[r2SCAN] AlAs [P42/mnm, tetragonal], uniaxial strain ∥ [110]: -1.2%: minimum optical phonon frequency ω_min at the Γ point (imaginary modes negative) = 18.35 1/cm, κ_l,avg (300 K) = 33.06 W m⁻¹ K⁻¹, basal-plane (⊥ c) lattice thermal conductivity at T = 300 K = 27.96 W m⁻¹ K⁻¹, c-axis lattice thermal conductivity at 300 K = 43.25 W m⁻¹ K⁻¹, direction-averaged lattice contribution to the thermal conductivity at 300 K with every element isotopically pure = 33.06 W m⁻¹ K⁻¹; vs experiment: unstrained AlAs (F-43m): thermal conductivity = 98 W/(m K) (300 K); unstrained AlAs (sphalerite, F-43m): thermal conductivity = 84 W/(m K) (300 K); unstrained AlAs (zincblende, F-43m): thermal conductivity = 0.91 W/(cm K) (300 K)
[r2SCAN] CaMnSi2O6 [R-3, rhombohedral], -3% strain along the [11-20] axis, no transverse cell relaxation: largest on-site spin moment = 4.401 μB, uniaxial tensile stress (negative in compression) = -6.193 GPa
[r2SCAN+D3(BJ)] Cd2Sc3InO8 [R-3m, rhombohedral], ε_biax = -3.6% in the (0001) plane: minimum optical phonon frequency ω_min at the Γ point (imaginary modes negative) = 86.62 1/cm, mean clamped-ion dielectric constant = 4.206, zero-frequency electronic refractive index (directional average) = 2.051, extraordinary minus ordinary refractive index = 0.072
[PBEsol+D3] SrBeSi2As4 [I-4, tetragonal] (remark: doubtful: it relaxed to a cell whose proportions differ from the given one's by over 8%): heat of formation = -0.15 eV atom⁻¹
[PBEsol] SrZnAs [C2/m, monoclinic], constrained to the SrZnP lattice: minimum optical phonon frequency ω_min at the Γ point (imaginary modes negative) = 98.80 1/cm
[LDA] CsRbHCl [R3m, rhombohedral], ε_biax = -0.8% in the (0001) plane: minimum optical phonon frequency ω_min at the Γ point (imaginary modes negative) = 58.24 1/cm
[optB88-vdW] BaMnP [P4/nmm, tetragonal]: cell volume per atom = 24.4 Å3/atom
[MS1] NaIrTe2 [P63/mmc, hexagonal], ε_biax = +0.75% in the (0001) plane: calculated energy gap = 0.53 eV
[r2SCAN] NbRuIrCo [Pmmm, orthorhombic]: heat of formation = -0.30 eV atom⁻¹
[r2SCAN] Pb3HgS3Te [Pmm2, orthorhombic]: volumetric mass density = 7.612 g/cm^3, mean NN distance = 2.816 Å, lattice parameter a = 4.330 Å, b-axis lattice constant = 5.867 Å, unit-cell edge length c = 8.982 Å, ⟨d_NN⟩ (Pb site, 4-fold coordination) = 2.940 Å
[r2SCAN-L] Zr3B4 [Immm, orthorhombic]: density of electronic states g(E) within roughly 0.2 eV on either side of the Fermi level = 0.459 states/eV per atom
[mBEEF] Sc2Ag3 [I4/mmm]: heat of formation = -0.37 eV atom⁻¹